Simulation summary

Ba2TiRuO6 (space group Fm-3m) by GGA-PBEsol -> elastic stiffness c44 105.2 GPa, maximum atom-resolved spin moment 1.020 Bohr magnetons, Poisson's ratio (Hill) 0.260, longitudinal sound speed in the polycrystalline material 6.872 km s⁻¹, transverse elastic wave velocity in the polycrystal 3.911 km s⁻¹, θ_D^el 557.7 K
AgCuAl2 (space group P-6m2), -0.5% biaxial strain in the (0001) plane by GGA-PBE -> cell volume per atom 15 A^3/atom
Li4NCl (space group R-3m), -1% biaxial strain in the (0001) plane by GGA-PBEsol (remark: without LO-TO splitting) -> ω_max(Γ) 615 cm⁻¹
W2Mo2SeTe7 (space group Pm) by r²SCAN -> calculated direct band gap 0.930 eV
L12 ZnPt3 (space group Pm-3m), on the lattice of NiPt3 by GGA-PBEsol -> calculated E_gap 0.0 eV
CuGaBr4 (space group C2/m), +0.5% uniaxial strain along [010] by SevenNet-l3i5+D3(BJ) (machine-learned potential) -> energy difference ΔE with respect to the unstrained lattice 0.059 meV per atom, σ_uniaxial (tensile > 0) 0.143 GPa
GeSi3O8 (space group P3m1) by r²SCAN (remark: doubtful: it includes the strain energy of another functional's geometry) -> E_f -2.7 eV atom⁻¹
wurtzite InN by TPSS (remark: without LO-TO splitting) -> ω_max(Γ) 550 cm⁻¹; vs measured: InN (F-43m): highest zone-centre phonon = 457 cm⁻¹ (film, Raman scattering)